{"compound": "MgCd", "space_group": "P3m1", "system": "biaxial ε∥ = +3%, (0001) plane", "method": "PBE", "average in-plane normal stress (+ tensile, − compressive) [GPa]": 1.456}
{"compound": "Ga₄TeSe₂S", "space_group": "P3m1", "system": "biaxial ε∥ = -1.5%, (0001) plane", "method": "PET-MAD-S 1.6+D3(BJ) (machine-learned potential)", "remark": "without LO-TO splitting", "highest optical phonon frequency at Γ [cm-1]": 334}
{"compound": "HfZr2N3", "space_group": "P2/m", "method": "PBE", "density of states within about 0.4 eV of the Fermi energy [states/eV per atom]": 0.323, "G_Hill [GPa]": 148.6, "Young's modulus (Voigt–Reuss–Hill average) [GPa]": 372.8, "Hill-averaged Poisson ratio": 0.255, "polycrystalline longitudinal elastic wave velocity vl [km/s]": 6.970, "aggregate shear-wave velocity VS [km/s]": 4.000}
{"compound": "PbCdS₂", "space_group": "P4/mmm", "system": "P = 1.5 GPa", "method": "PBEsol", "theoretical bandgap [eV]": 0.00}
{"compound": "wurtzite CdSe", "system": "+2.25% [112̄0]/[11̄00] shear strain", "method": "LDA", "remark": "without LO-TO splitting", "highest optical phonon frequency at Γ [cm-1]": 193}
{"compound": "NaSbSeTe", "space_group": "R3m", "method": "PBEsol", "remark": "doubtful", "direction-averaged hole mass mh (harmonic mean) [m_e]": 0.511}
{"compound": "RuNi₂Cu₂", "space_group": "C2/m", "system": "biaxial ε∥ = -1.5%, (100) plane", "method": "PBEsol", "unit-cell edge length a [Å]": 7.936, "b-axis length [Å]": 3.493, "lattice constant c [Å]": 5.574, "mass density [g/cm³]": 10.12, "nearest-neighbor distance averaged over all atoms [Å]": 2.472, "shortest Ni–neighbor distance in the first coordination shell [Å]": 2.471}
{"compound": "LaYRu6Sn4", "space_group": "P6/mmm", "method": "BLYP", "ΔHf [eV/atom]": -0.06}
{"compound": "KLiTa₂O₆", "space_group": "R3", "system": "+2.4% (0001) biaxial strain, out-of-plane dimension fixed", "method": "PBE", "nearest-neighbor distance averaged over all atoms [Å]": 2.028, "shortest K–neighbor distance in the first coordination shell [Å]": 2.776, "distance from K to its farthest first-shell neighbor [Å]": 2.985}
{"compound": "Mg₆S₃SeTe₂", "space_group": "P3m1", "method": "HSE06@PBE", "theoretical lowest direct band-gap energy E_dir [eV]": 2.118}
{"compound": "4H-SiC", "space_group": "P6₃mc", "system": "+3.6% (0001) biaxial strain, out-of-plane dimension fixed", "method": "GFN1-xTB (tight binding)", "theoretical bandgap [eV]": 2.41, "lab value": "unstrained SiC (4H, P63mc): band gap = 3.26 eV (indirect)"}
{"compound": "InAl3O6", "space_group": "R3", "method": "PBE", "direction-averaged hole mass mh (harmonic mean) [m_e]": 2.265, "G_Hill [GPa]": 108.4, "Young's modulus (Voigt–Reuss–Hill average) [GPa]": 275.4, "single-crystal elastic constant C11 [GPa]": 384.7, "single-crystal elastic constant C12 [GPa]": 151.0}
{"compound": "GaAlP2", "space_group": "P3m1", "system": "at 6 GPa", "method": "PET-OMAD-S (machine-learned potential)", "lowest ω_opt(Γ) (< 0 if imaginary) [cm-1]": 55.83}
{"compound": "LiAsF₆", "space_group": "R3̄", "method": "PBE0@PBE", "theoretical lowest direct band-gap energy E_dir [eV]": 9.046}
{"compound": "RhAl₃", "space_group": "Pm3̄m", "system": "+2% strain applied along the [111] axis", "method": "PBEsol", "lowest ω_opt(Γ) (< 0 if imaginary) [cm-1]": 110.5}
{"compound": "YC6", "space_group": "Pm-3m", "method": "SevenNet-l3i5 (machine-learned potential)", "ΔHf [eV/atom]": 1.55}
{"compound": "SnZnO₂", "space_group": "C2/m", "method": "MACE-MPA-0 (machine-learned potential)", "G_Hill [GPa]": 23.61, "Young's modulus (Voigt–Reuss–Hill average) [GPa]": 63.46, "Hill-averaged Poisson ratio": 0.344, "polycrystalline longitudinal elastic wave velocity vl [km/s]": 3.945, "aggregate shear-wave velocity VS [km/s]": 1.923, "θD^el [K]": 266.5}
{"compound": "LuTiGe", "space_group": "P4/nmm", "method": "PBE", "density of states within about 0.2 eV of the Fermi energy [states/eV per atom]": 0.848}
{"compound": "α-Sn", "method": "PBE", "B0 [GPa]": 36, "lab value": "bulk modulus = 42.6 GPa (α (diamond cubic))"}
{"compound": "PbSiCSe", "space_group": "R3m", "system": "P = 2 GPa", "method": "r²SCAN", "electron effective mass [m_e]": 0.35}
{"compound": "Ga₄Br₇", "space_group": "R3̄m", "method": "PBEsol", "electron effective mass [m_e]": 0.46}
{"compound": "Pt₃Ni₃Al₂", "space_group": "Pmmm", "system": "biaxial ε∥ = +1.6%, (001) plane", "method": "EAM (force field)", "atomic volume [A^3/atom]": 13.5}
{"compound": "WMoS₂Se₂", "space_group": "P3̄m1", "system": "-0.5% strain applied along the [11̄00] axis", "method": "LDA", "theoretical lowest direct band-gap energy E_dir [eV]": 1.291, "lab value": "WMoS2Se2 (alloy, P63/mmc): optical gap = 1.74 eV (nanostructure, UV-Vis absorbance)"}
{"compound": "Sn₅MgO₆", "space_group": "P4mm", "system": "biaxial ε∥ = +1.6%, (001) plane", "method": "r2SCAN+D3(BJ)", "electron effective mass [m_e]": 0.37}